## fcc Co
PBE results
crystallographic density Dx: 8.958 g/cm3
average nearest-neighbor distance ⟨dNN⟩: 2.491 Å
a: 3.522 Å
⟨dNN⟩ (Co site, 12-fold coordination): 2.491 Å
experiment: density 8.8 g/cm³ (fcc, 298 K), a = 3.55 Å (fcc (β), 293 K)

## Li2TiF6 [P4_2/mnm, no. 136]
PBE results
crystallographic density Dx: 2.894 g/cm3
average nearest-neighbor distance ⟨dNN⟩: 1.926 Å
a: 4.719 Å
lattice constant c: 9.059 Å
⟨dNN⟩ (Ti site, 6-fold coordination): 1.891 Å
experiment: a = 4.63, c = 8.935 Å (diffraction)

## PdCo2Si6 [Immm, no. 71]
PBEsol results
crystallographic density Dx: 5.384 g/cm3
average nearest-neighbor distance ⟨dNN⟩: 2.322 Å
a: 3.796 Å
unit-cell parameter b: 5.615 Å
lattice constant c: 11.37 Å
⟨dNN⟩ (Pd site, 8-fold coordination): 2.463 Å

## Se5Te [C2]
PBE+D3(BJ) results
crystallographic density Dx: 5.657 g/cm3
average nearest-neighbor distance ⟨dNN⟩: 2.490 Å
a: 12.67 Å
unit-cell parameter b: 4.081 Å
lattice constant c: 7.134 Å
angle between the a and c axes of the conventional cell: 123.7 deg

## In2Ni3Sn2 [C2/m]
PBE results
crystallographic density Dx: 8.161 g/cm3
average nearest-neighbor distance ⟨dNN⟩: 2.614 Å
a: 5.321 Å
unit-cell parameter b: 3.476 Å
lattice constant c: 14.19 Å
angle between the a and c axes of the conventional cell: 93.92 deg

## Cs2PdCuF6 [Fm-3m, no. 225]
PBE results
crystallographic density Dx: 5.637 g/cm3
a: 8.653 Å
⟨dNN⟩ (Cu site, 6-fold coordination): 2.112 Å

## Cd2In2O5 [P6_3/mmc, no. 194]
PBE results
crystallographic density Dx: 6.428 g/cm3
average nearest-neighbor distance ⟨dNN⟩: 2.189 Å
a: 3.593 Å
lattice constant c: 24.70 Å
⟨dNN⟩ (Cd site, 4-fold coordination): 2.216 Å

## Pb2AsPS6 [C2/m, no. 12]
PBE results
crystallographic density Dx: 5.462 g/cm3
average nearest-neighbor distance ⟨dNN⟩: 2.468 Å
a: 11.36 Å
unit-cell parameter b: 6.703 Å
lattice constant c: 6.824 Å
angle between the a and c axes of the conventional cell: 123.5 deg

## SbTaP2Cl2 [P-6m2, no. 187]
PBE+D3(BJ) results
crystallographic density Dx: 5.251 g/cm3
average nearest-neighbor distance ⟨dNN⟩: 2.673 Å
a: 3.681 Å
lattice constant c: 11.74 Å
⟨dNN⟩ (P site, 3-fold coordination): 2.443 Å

## Ge3SSe2 [Immm, no. 71]
r2SCAN results
crystallographic density Dx: 5.301 g/cm3
average nearest-neighbor distance ⟨dNN⟩: 2.746 Å
a: 3.918 Å
unit-cell parameter b: 5.550 Å
lattice constant c: 11.75 Å
⟨dNN⟩ (Ge site, 6-fold coordination): 2.772 Å

## HfNbCN [P3m1]
PBE results
crystallographic density Dx: 10.38 g/cm3
average nearest-neighbor distance ⟨dNN⟩: 2.277 Å
a: 3.084 Å
lattice constant c: 5.774 Å
⟨dNN⟩ (Hf site, 6-fold coordination): 2.316 Å

## AlInN2 [P-6m2, no. 187]
PBE+D3(BJ) results
crystallographic density Dx: 4.054 g/cm3
average nearest-neighbor distance ⟨dNN⟩: 1.953 Å
a: 3.382 Å
lattice constant c: 7.021 Å
⟨dNN⟩ (In site, 3-fold coordination): 1.953 Å

## cubic KTaO3, started as P4/mbm
r2SCAN results
crystallographic density Dx: 6.976 g/cm3
average nearest-neighbor distance ⟨dNN⟩: 2.163 Å
a: 3.996 Å
minimum distance from Ta to any other atom: 1.998 Å
experiment: density 6.97 g/cm³ (perovskite), a = 3.989 Å (single crystal)

## Mg4CuBi2Sb3 [Pm]
PBE results
crystallographic density Dx: 5.230 g/cm3
average nearest-neighbor distance ⟨dNN⟩: 2.793 Å
a: 7.453 Å
unit-cell parameter b: 4.676 Å
lattice constant c: 8.632 Å
angle between the a and c axes of the conventional cell: 94.89 deg

## CuIn2 [R3m, no. 160]
PBE results
crystallographic density Dx: 7.541 g/cm3
average nearest-neighbor distance ⟨dNN⟩: 2.765 Å
a: 3.376 Å
lattice constant c: 19.62 Å
⟨dNN⟩ (Cu site, 6-fold coordination): 2.766 Å

## Ba2CdO3 [C2/c, no. 15]
PBEsol results
crystallographic density Dx: 6.414 g/cm3
average nearest-neighbor distance ⟨dNN⟩: 2.297 Å
a: 6.109 Å
unit-cell parameter b: 11.67 Å
lattice constant c: 12.68 Å
angle between the a and c axes of the conventional cell: 94.23 deg